antiperovskite Ca<sub>3</sub>BiN (No. 221) was studied in DD-r2SCANH with spin-orbit coupling, where its calculated electronic band gap equals 0.82 eV. ordered ZnSe<sub>0.2</sub>S<sub>0.8</sub> (No. 82) was studied in HSE06 hybrid DFT, where its average volume per atom equals 20.6 Å^3/atom. MgMnO3 (R-3) was studied in Boltzmann equation in the hybrid HSE06, where its proportion of lattice thermal conductivity due to interband phonon tunnelling at 300 K (Boltzmann transport, HSE06) equals 1.49 % and its HSE06 mean relative line width of the phonon modes at 300 K from the Peierls-Boltzmann equation equals 0.85 %. Within r2SCAN meta-GGA, ordered YMg<sub>0.5</sub>Zn<sub>1.5</sub> (No. 164) is found to have an average volume per atom of 20.8 Å^3/atom. Within r2SCAN, with independent particles, Mg<sub>14</sub>GaBi (No. 187) is found to have an optical constant k of the film at 193 nm of 1.58 and a film refractive index at 193 nm of 0.16. The (110) surface of Rb2CdSnS4 (I-42m) was studied in r2SCAN meta-GGA, where its ionization potential equals 3.78 eV. Ir<sub>3</sub>Se<sub>8</sub> (No. 148) was studied in r2SCAN, for the best-conducting or the mean polarisation (remark: above a zero of ε1 at 0.59 eV that is too damped to count), where its lowest plasmon energy ħω_p (highest-conductivity or averaged polarization) equals 22.22 eV. Within r2SCAN+D4, CuHg2BS4 (I-42m) is found to have an average volume per atom of 19.2 Å^3/atom. Within DD-RSH-CAM with spin-orbit coupling, ordered Ga<sub>0.25</sub>Al<sub>0.75</sub>N (No. 6) is found to have a calculated electronic band gap of 5.71 eV. When Ga0.25Al0.75N (alloy, wurtzite, P63mc) is measured, the band gap is 5.25 eV (film, 300 K, deep-UV photoluminescence). Within r2SCAN+rVV10, Y<sub>3</sub>Ru<sub>2</sub>Hg (No. 164) is found to have an average volume per atom of 21.0 Å^3/atom. CsSb<sub>2</sub>F<sub>7</sub> (No. 15) was studied in an optimally tuned hybrid (PBE-based), where its optimally tuned α<sub>SR</sub> equals 39.2 % and its spatial spread of the Wannier orbital on which the hybrid functional is tuned equals 0.59 Å². Within r2SCAN meta-GGA, Zn<sub>2</sub>GeSe<sub>4</sub> (No. 82) is found to have a magnetic moment of 0.00 μB per atom. YInSe<sub>3</sub> (No. 160) was studied in r2SCAN+rVV10, where its compression modulus equals 36 GPa. A (100)-oriented surface of ZnAl<sub>2</sub>S<sub>4</sub> (No. 227) was studied in r2SCAN meta-GGA, where its E<sub>surf</sub> equals 0.65 J m-2. Within r2SCAN meta-GGA, Ta<sub>2</sub>CoAl<sub>8</sub> (No. 123) is found to have an average volume per atom of 15.3 Å^3/atom. Within r2SCAN+rVV10, Si<sub>2</sub>Te (No. 63) (remark: without scattering by electrons) is found to have an a-axis lattice thermal conductivity at 300 K (r2SCAN, phonon BTE) of 25.42 W/(m K), a κ<sub>ph</sub>(300 K) parallel to b from the Peierls–Boltzmann equation at the r²SCAN level of 1.27 W/(m K), a c-axis lattice thermal conductivity at 300 K from the Boltzmann transport equation with r2SCAN of 17.40 W/(m K), a r2SCAN-BTE orientationally averaged lattice thermal conductivity at 300 K in the isotopically pure limit of 15.94 W/(m K) and a maximum directional lattice thermal conductivity at 300 K from the Boltzmann transport equation with r2SCAN of 25.42 W/(m K). Within r2SCAN meta-GGA, Mg3WO6 (R-3) (temperature: 100) is found to have a maximum directional lattice thermal conductivity at 100 K from the Boltzmann transport equation with r2SCAN of 17.24 W/(m K), a r2SCAN-BTE orientationally averaged lattice thermal conductivity at 100 K in the isotopically pure limit of 16.92 W/(m K), a proportion of heat-carrying phonon scattering due to four-phonon interactions in an r2SCAN BTE calculation at 100 K of 1.9 %, a thermal-conductivity-weighted median phonon mean free path at 100 K from r2SCAN BTE calculations of 239.0 nm, an a-axis lattice thermal conductivity at 100 K (r2SCAN, phonon BTE) of 17.24 W/(m K) and a κ<sub>ph</sub>(100 K) parallel to b from the Peierls–Boltzmann equation at the r²SCAN level of 17.24 W/(m K). NaAg4Ga2 (I4/mmm) was studied in r2SCAN meta-GGA, where its average volume per atom equals 18.2 Å^3/atom. MgHgTe2 (I-42d) (temperature: 300) was studied in HSE06 hybrid DFT, where its lattice thermal conductivity along the most conductive direction at 300 K from the Boltzmann transport equation with HSE06 equals 1.23 W/(m K), its isotopically pure mean κ<sub>L</sub> at 300 K (HSE06, BTE) equals 1.24 W/(m K), its relative contribution of four-phonon processes to the scattering of heat-carrying modes at 300 K, from the Boltzmann transport equation with HSE06 equals 26.0 %, its cutoff MFP giving half of the total lattice thermal conductivity at 300 K by the BTE with the HSE06 hybrid functional equals 94.0 nm, its lattice thermal conductivity along the a axis at 300 K from the Boltzmann transport equation with HSE06 equals 1.23 W/(m K) and its phononic thermal conductivity κ<sub>ph</sub> parallel to the crystallographic b axis at 300 K from the BTE at the HSE06 level equals 1.23 W/(m K). La<sub>2</sub>Ni<sub>3</sub>Ga (No. 194) was studied in GGA-PBEsol, where its average volume per atom equals 19.5 Å^3/atom. Within Boltzmann equation in r2SCAN, tetragonal LaVO<sub>4</sub> (No. 141) is found to have a relative coherence contribution to the lattice thermal conductivity at 600 K (BTE, r2SCAN) of 10.55 %, a lattice thermal conductivity anisotropy ratio κ<sub>max</sub>/κ<sub>min</sub> at 600 K (BTE, r2SCAN) of 1.42, a worst-direction phonon thermal conductivity k<sub>ph</sub> at 600 K (Boltzmann transport, r2SCAN) of 3.53 W/(m K), a mean ratio of phonon line width to phonon frequency at 600 K (DFT-BTE, r2SCAN) of 4.14 % and an average lattice thermal conductivity at 600 K (r2SCAN) of 4.03 W/(m K). cubic GeTe was studied in rev-vdW-DF2, where its mass density equals 6.16 g/cm^3 and its energy above the convex hull of competing phases equals 15 meV atom⁻¹. Measurements on it find a density of 6.14 g/cm³ (halite). Within r2SCAN meta-GGA, AgMg<sub>2</sub>InTe<sub>4</sub> (No. 121) is found to have an average volume per atom of 33.9 Å^3/atom. Within HSE06 hybrid DFT, wurtzite-derived ZnSiN<sub>2</sub> is found to have a calculated electronic band gap of 4.91 eV. A (110)-oriented surface of Sr<sub>2</sub>GeSe<sub>4</sub> (No. 40) was studied in r2SCAN+rVV10, where its E<sub>surf</sub> equals 0.48 J m-2. A (110)-oriented surface of CaLaMgTaO<sub>6</sub> (No. 7) was studied in r2SCAN meta-GGA, where its E<sub>surf</sub> equals 1.45 J m-2. alpha-Ti<sub>3</sub>AlC<sub>2</sub> was studied in rev-vdW-DF2, where its mass density equals 4.27 g/cm^3, its energy above the convex hull of competing phases equals -9 meV atom⁻¹ and its DOS at E<sub>F</sub> equals 0.30 per eV per atom. As measured, it has a density of 4.25 g/cm³ (hexagonal MAX phase, theoretical density). wurtzstannite Cu<sub>2</sub>ZnSiSe<sub>4</sub> (gap: own, wavelength: 589, thickness: 500) was studied in r2SCAN with independent particles and r2SCANh's gap, where its difference in optical absorption threshold between polarizations equals 0.25 eV, its α at λ = 589 nm equals 2.97 per μm, its photovoltaic efficiency limit for an absorber thickness of 500 nm equals 24.4 % and its IPA optical dielectric constant equals 7.30. SbTeS (No. 12) was studied in r2SCAN+rVV10, where its formation energy per atom equals -0.17 eV/atom. CaNi(CO3)2 (R-3) was studied in r2SCAN+U, where its Λ<sub>50</sub> (r2SCAN+U phonon BTE, 300 K) equals 25.6 nm and its four-phonon scattering fraction for heat-carrying modes at 300 K from the Boltzmann transport equation with r2SCAN+U equals 10.0 %. A (101)-oriented surface of MgMnSiO<sub>4</sub> (No. 74) was studied in r2SCAN meta-GGA (remark: perhaps lowered by a distortion), where its E<sub>surf</sub> equals 0.41 J m-2. ordered Mg<sub>1.5</sub>Zn<sub>0.5</sub>Au (No. 65) was studied in r2SCAN meta-GGA, where its principal plasma energy ratio ħω_p,mid/ħω_p,max equals 0.94, its α<sub>sol</sub> (flat surface) equals 13 %, its visible light transmission (VLT) at 10 nm film thickness equals 22 %, its −Re(ε)/Im(ε) at a wavelength of 633 nm equals 2.36, its R at 633 nm equals 88 % and its reflectance contrast between polarisations at 633 nm equals 1 points.